Calculated properties

crystal  system  theory  mean atomic volume [A^3/atom]  measured
anatase titanium dioxide  +1.5% biaxial strain in the (110) plane  PET-MAD-S 1.6 (machine-learned potential)  11.5  unstrained TiO2 (I41/amd): volume = 11.36 Å³/atom (diffraction)